- HT-LiCoO2: RPBE, Reuss's bound, as under hydrostatic pressure K0 132 GPa [expt.: bulk modulus = 149 GPa (powder, high-pressure X-ray diffraction)]
- L12 FeNi3 (No. 221): MS2 K0 214 GPa
- tetragonal CoF2 (No. 136): r2SCAN+U, Reuss's bound at 300 K K0 109 GPa [expt.: bulk modulus = 110.41 GPa (rutile, 298 K, adiabatic, Hill average from single-crystal elastic constants, ultrasonic pulse)]
- tetragonal Ni3P: LDA K0 249 GPa [expt.: bulk modulus = 195 GPa (schreibersite, 298 K, isothermal, 3rd-order Birch-Murnaghan fit, powder and single-crystal data combined, synchrotron XRD compression)]